First-principles data

compound	symmetry	system	method	remark	result	expt.
β-MgPd3	Pm-3m	-	DFT-PBEsol	-	density of states within about 0.2 eV of the Fermi level 0.994 states/eV per atom; shear modulus (Hill average) 48.11 GPa; Young's modulus (Hill average) 130.6 GPa; elastic constant C11 184.7 GPa; elastic constant C12 135.9 GPa; elastic constant C44 75.62 GPa	-
orthorhombic B2 In1 N3	Cmcm	-	rev-vdW-DF2	-	electron effective mass 0.43 electron masses	-
cubic potassium bismuth zirconium oxide (KBiZr2O6)	Fm-3m	-	r2SCAN+SOC	doubtful	hole mass (harmonic mean over directions) 1.699 m_e	-
orthorhombic titanium tungsten arsenide (TiWAs2)	Imm2	-	DFT-PBEsol	-	volume 16.1 Å³ per atom	-
SnPbO2	Cmc21	at 1 GPa	rev-vdW-DF2	-	volume 17.7 Å³ per atom	-
orthorhombic Ge1 O4 Sn1	Pmn21	ε_biax = +2% in the (010) plane, all other strains zero	DFT-PBE	-	mean in-plane stress, positive in tension 8.267 GPa	-
Ru4Pt2NiAl7	P4mm	at 6 GPa	LDA (VWN)	-	density of states within about 0.4 eV of the Fermi level 0.433 states/eV per atom	-
NiAs-type chromium monoantimonide	-	under an applied pressure of 5 GPa	DFT (LDA)	-	lattice constant a 3.838 Å; lattice constant c 5.547 Å; density 8.152 g/cm³; mean distance to the nearest neighbour 2.614 Å; shortest distance from Sb to its first shell of neighbours 2.614 Å; longest distance from Sb to its first shell of neighbours 2.614 Å	CrSb (NiAs type, P63/mmc) at ambient pressure: a = 4.115, c = 5.493 Å (298 K); CrSb (hexagonal, P63/mmc) at ambient pressure: density = 7.11 g/cm³ (298 K)
Ge1 S2 Sb2 Te2	-	2D form, +1.6% in-plane biaxial strain	rVV10	without LO-TO splitting	highest zone-center phonon 221 cm⁻¹	-
copper tin oxide (CuSnO2)	-	2D form, +2.25% in-plane biaxial strain	PET-OMAD-S (machine-learned potential)	-	lowest optical phonon at the zone centre (negative if imaginary) 151.3 cm⁻¹	-
gallium(II) selenide	-	2D form	DFT-HSE06	-	calculated smallest direct gap 2.778 eV	-
monoclinic yttrium indium gallium oxide (YInGa2O6)	Cm	-	GW (G0W0 from PBE)	-	calculated smallest direct gap 3.306 eV	-
NbTe2	-	sheet	revPBE	-	lowest optical phonon at the zone centre (negative if imaginary) 100.1 cm⁻¹	-
trigonal Bi1 Mn1 Pd1 Sb1	P3m1	-	DFT-PBEsol	-	formation energy -0.10 eV per atom	-
HfZrCrN3	P3m1	-	SevenNet-l3i5 (machine-learned potential)	not the ground state	bulk modulus 193 GPa	-
orthorhombic potassium indium hafnium selenide (KInHf2Se6)	Amm2	-	PET-OMat-S (machine-learned potential)	-	volume 29.4 Å³ per atom	-
K2TaBiO6	P4/mmm	-	DFT-r2SCAN	-	volume 13.6 Å³ per atom	-
orthorhombic Co-Fe compound CoFe	Cmme	-	DFT-PBE	-	density of states within about 0.2 eV of the Fermi level 1.048 states/eV per atom; mean Fermi velocity 2.787 10⁵ m/s; spin polarisation near the Fermi level -65.10 %; largest spin moment on one atom 2.517 μB	CoFe (Pm-3m): ordered moment = 2.9 μB (for Fe)
CdNiCl4	C2/m	+2.4% uniaxial strain along [010], other dimensions held	LDA+U	-	magnetic moment 0.33 μB per atom	-
orthorhombic tungsten iridium oxide (WIrO4)	Cmmm	-	DFT (LDA)	-	density of states within about 0.2 eV of the Fermi level 0.269 states/eV per atom	-
orthorhombic chromium tungsten boride (CrWB2)	Amm2	+2.4% equibiaxial strain in (100)	DFT-PBE	-	density of states within about 0.2 eV of the Fermi level 0.683 states/eV per atom; mean Fermi velocity 3.670 10⁵ m/s; energy relative to the unstrained cell 20.32 meV/atom; mean in-plane stress, positive in tension 13.52 GPa	-
cubic lead germanide (PbGe)	F-43m	constrained to the SnGe lattice	DFT (LDA)	-	mean distance to the nearest neighbour 2.623 Å; mean distance from the Pb site to its 4 nearest neighbours 2.623 Å	-
rhombohedral indium gallium tungsten oxide (In3Ga3WO12)	R3	-	DFT-PBEsol	-	lattice constant a 9.308 Å; lattice constant c 8.572 Å; density 7.199 g/cm³; mean distance to the nearest neighbour 1.947 Å	-
orthorhombic gallium(III) nitride	Fmm2	under an applied pressure of 1.5 GPa	DFT (LDA)	doubtful: it includes the strain energy of another functional's geometry	enthalpy relative to the P63/mmc structure -58.35 meV/atom	-
trigonal Mn-Fe compound MnFe2	P-3m1	-0.75% equibiaxial strain in (0001)	MACE-MPA-0 (machine-learned potential)	-	energy relative to the unstrained cell 1.280 meV/atom; mean in-plane stress, positive in tension -2.509 GPa	-
Fe2CO	R-3m	spins alternating (11-20) planes	DFT (LDA)	-	density of states within about 0.4 eV of the Fermi level 0.938 states/eV per atom; largest spin moment on one atom 1.417 μB; energy relative to the ferromagnetic start 28.23 meV per Fe atom	-
chalcopyrite zinc tin diarsenide	-	-	DFT-PBEsol	-	volume 25.0 Å³ per atom	volume = 25.04 Å³/atom (diffraction)
orthorhombic Cd1 F2 H2 Zn1	Cmmm	constrained to the MgZnH2F2 lattice	r2SCAN+rVV10	-	calculated band gap 1.21 eV	-
cubic Li-Pt compound LiPt	Pm-3m	-	DFT-r2SCAN	doubtful: it includes the strain energy of another functional's geometry	formation energy -0.49 eV per atom	-
trigonal S1 Se1 Ta1	P3m1	constrained to the HfSSe lattice	r2SCAN+SOC	-	density of states within about 0.2 eV of the Fermi level 0.765 states/eV per atom; mean Fermi velocity 3.838 10⁵ m/s	-
HfSSe	-	sheet	HSE06@PBE	-	calculated smallest direct gap 1.623 eV	-
monoclinic Ge3 N8 Si3	Pm	-	DFT-PBEsol	-	shortest distance from Ge to its first shell of neighbours 1.810 Å; longest distance from Ge to its first shell of neighbours 1.869 Å	-